Computed values

## SnV2O6 (space group No. 12)
r2SCAN+U results
average volume per atom: 10 A^3/atom

## CaZn2O3 (space group Imm2)
DFT-r2SCAN results
calculated density: 4.53 g/cm3
decomposition energy (negative if stable): 95 meV per atom
cohesive energy Ec: 4.33 eV atom⁻¹

## CeNiBC (space group No. 129)
DFT-r2SCAN results
remark: the magnetic order is undecided
largest local moment: 0.27 Bohr magnetons
magnetization: 0.09 T
abs((N_↑ − N_↓)/(N_↑ + N_↓)) at EF: 52 %
energetic preference for ferromagnetism over the lowest-lying alternative ordering: 2 meV per magnetic atom

## Nb5Ga3 (space group I4/mcm)
DFT-PBEsol results
average volume per atom: 16 A^3/atom
measured: volume 16.78 Å³/atom (diffraction)

## Bi2Te3-type In2Te3 (space group R-3m)
r2SCAN+rVV10 results
sliding energy barrier: 4.61 meV Å⁻²
interlayer sliding barrier (at the harder gap if there are two): 4.61 meV Å⁻²

## Li2Si (space group No. 166)
DFT-r2SCAN results
shear modulus of elasticity: 27 GPa
elastic modulus (E): 64 GPa
measured: Li2Si (phase not stated): Young's modulus 68 GPa (approximate, read from a plot, nanoindentation)

## Ag2BeSiTe4 (space group No. 82), light: lamp, lifetime: 1, gap: G0W0, bands: semilocal
AMSET (on r2SCAN's bands) results
μn in the cell: 218.8 cm²/Vs
μh in the photovoltaic cell: 194.8 cm²/Vs

## YMn6Ge6 (space group No. 191)
r2SCAN+DMFT at 600 K with a fixed double counting results
DMFT magnetic-ion character of the band-edge states (lesser of the two edge values, 0 if there is no gap or a broad band defines it): 0.00 %
site-averaged persistent magnetic moment μ_Mn in DMFT: 1.80 Bohr magnetons

## Mo2AsS2 (space group No. 11)
DFT-r2SCAN results
calculated density: 6.37 g/cm3
decomposition energy (negative if stable): 42 meV per atom
cohesive energy Ec: 4.68 eV atom⁻¹
DOS(EF): 0.32 per eV per atom

## Ba3As14 (space group No. 14)
DFT-HSE06 results
calculated Eg^dir: 1.90 eV

## CuGaGeS4 (space group No. 82)
r2SCAN+rVV10 results
magnetization M: 0.0 μB/atom

## V3MoO6 (space group R3)
spin-polarised G₀W₀@HSE06 results
onset of empty d states above EC in HSE06-based G0W0: 0.00 eV

## ThRu2Ge2 (space group No. 139)
r2SCAN+DMFT at 600 K with a fixed double counting, paramagnetic results
Eg (DMFT, paramagnetic): 0.0 eV
DMFT quasiparticle mass enhancement m*/mb: 1.06
DMFT Sommerfeld coefficient Cel/T per formula unit: 4.8 mJ/(mol K²)
largest unscreened (instantaneous) local moment along one axis within DMFT: 1.45 Bohr magnetons
maximum persistent local magnetic moment along one axis in the paramagnetic state (DMFT): 0.03 Bohr magnetons

## orthorhombic La2CoO4 (space group No. 64), transition: Néel
HSE06 fit to orders results
molecular-field Néel point (HSE06 fit to ordered spin states): 279 K
paramagnetic Curie temperature θp by energy-mapping analysis with HSE06: -311 K
magnon bandwidth W from a fit to HSE06 energies of magnetic configurations: 48 meV
magnon velocity from HSE06 energy mapping: 20.5 km s⁻¹

## MgIrF6 (space group No. 148)
DFT-r2SCAN results
average volume per atom: 12 A^3/atom

## CsLiZnTe2 (space group No. 119)
DFT-HSE06 results
calculated Eg^dir: 2.49 eV
calculated band gap including spin-orbit coupling: 2.19 eV

## BaAg3Al2 (space group No. 63)
DFT-r2SCAN results
shear modulus of elasticity: 27.2 GPa
elastic modulus (E): 71 GPa

## Ir3Sn7 (space group No. 229)
DFT-PBEsol results
shear modulus of elasticity: 72 GPa
elastic modulus (E): 181 GPa

## perovskite iron(II) titanate (space group No. 62)
r2SCAN+U results
magnetization M: 0.0 μB/atom

## Al8SiO14 (space group Pmc21)
DFT-HSE06 results
calculated E_gap: 5.1 eV

## α-AgGaO2 (space group R-3m)
a learned potential, quasi-harmonic to first order, on a structure that the potential relaxed and DFT didn't results
orientationally averaged coefficient of linear thermal expansion α at 300 K from a machine-learned interatomic potential: 7.7 ppm/K
average linear CTE (300–1000 K, MLIP): 9.1 ppm/K
Grüneisen parameter γ at 300 K (MLIP): 1.32
thermal pressure coefficient at 300 K from a machine-learning potential: 3.61 MPa/K
lattice thermal expansion coefficient (1/a)(da/dT) at 300 K with an ML potential: 9.5 ppm/K
b-axis CTE at 300 K (ML potential): 9.5 ppm/K

## Ba3Sn4P6 (space group No. 11)
DD-r2SCANH with spin-orbit coupling results
calculated E_gap: 1.4 eV

## trivanadium pentoxide (V3O5) (space group No. 13)
DFT-HSE06 results
calculated Eg^dir: 2.03 eV
calculated density: 4.73 g/cm3
decomposition energy (negative if stable): -14 meV per atom
measured: optical gap 0.62 eV (298 K), density 4.73 g/cm³

## La12Ni6Zn (space group No. 204)
PBEsol+DMFT at 600 K with a fixed double counting, paramagnetic results
Eg (DMFT, paramagnetic): 0.0 eV
DMFT quasiparticle mass enhancement m*/mb: 1.00
DMFT Sommerfeld coefficient Cel/T per formula unit: 48.4 mJ/(mol K²)
largest unscreened (instantaneous) local moment along one axis within DMFT: 1.00 Bohr magnetons
maximum persistent local magnetic moment along one axis in the paramagnetic state (DMFT): 0.00 Bohr magnetons